Simulation summary

* HfNi<sub>2</sub>Te<sub>3</sub> (hafnium nickel telluride) in C2/m: optPBE-vdW mean density of states in a window of roughly ±0.4 eV centred on E<sub>F</sub> 0.812 states/eV per atom
* Y<sub>5</sub>W<sub>2</sub>S<sub>12</sub> (yttrium tungsten sulfide) in C2/m: LDA (remark: doubtful: it includes the strain energy of another functional's geometry) formation energy from the elements -1.76 eV atom⁻¹
* Fe-Ir compound Fe<sub>25</sub>Ir<sub>2</sub> in R3m, widely separated impurity pair: HSE (remark: doubtful) net magnetic moment of the simulation cell (spin only) 73.5 μ_B
* Ti<sub>2</sub>NbMoC<sub>4</sub> (titanium niobium molybdenum carbide) in R-3m, (11-20)-oriented surface, 4.6 Å thin film: HSE mean density of states in a window of roughly ±0.2 eV centred on E<sub>F</sub> 0.288 states/eV per atom
* Cr-Ir-Ga compound CrIrGa<sub>2</sub> in Fm-3m: SCAN+rVV10 mean density of states in a window of roughly ±0.4 eV centred on E<sub>F</sub> 0.374 states/eV per atom, spin polarization near the Fermi level 51.10 %, maximum local spin moment 3.365 μ_B
* SrPdTe in I41md: GGA-PBEsol shear modulus (VRH average) 22.83 GPa, Young's modulus E in the Hill approximation 61.15 GPa, C<sub>11</sub> 93.00 GPa, C<sub>12</sub> 35.83 GPa, C<sub>13</sub> 49.08 GPa, C<sub>33</sub> 129.3 GPa
* Zr-Ir-Rh-Co compound Zr<sub>8</sub>Ir<sub>3</sub>Rh<sub>3</sub>Co<sub>2</sub> in Cm: HSE mean density of states in a window of roughly ±0.4 eV centred on E<sub>F</sub> 0.454 states/eV per atom
* Ca-Pt-In compound Ca<sub>2</sub>Pt<sub>2</sub>In in C2/c, (100)-oriented surface, 9.7 Å thin film: HSE work function φ 3.25 eV
* WTi3C4 in I4/mmm, (100) surface, 4.3 Å film: r²SCAN γ<sub>surf</sub> 1.79 J/m²
* Cs<sub>2</sub>NaFeCl<sub>6</sub> double perovskite, (110)-oriented surface, 10.9 Å thin film: HSE calculated E<sub>gap</sub> 2.67 eV; vs observed: Cs2NaFeCl6 (Fm-3m): optical gap 2.48 eV (at 90 K, by optical absorption, on a single crystal)
* AgCuCs4As2 in C2/m: PET-MAD-S 1.6 (machine-learned potential) formation energy from the elements -0.45 eV atom⁻¹
* Hf4 Se5 Te3 in P3m1, phosphorus on the selenium site (PSe) (site 3 of 5), 1 out of 15: HSE06+D3(BJ) (remark: doubtful: the average over energy may be far from the value at the Fermi level itself, and can even change the other way) mean density of states in a window of roughly ±0.4 eV centred on E<sub>F</sub> 0.085 states/eV per atom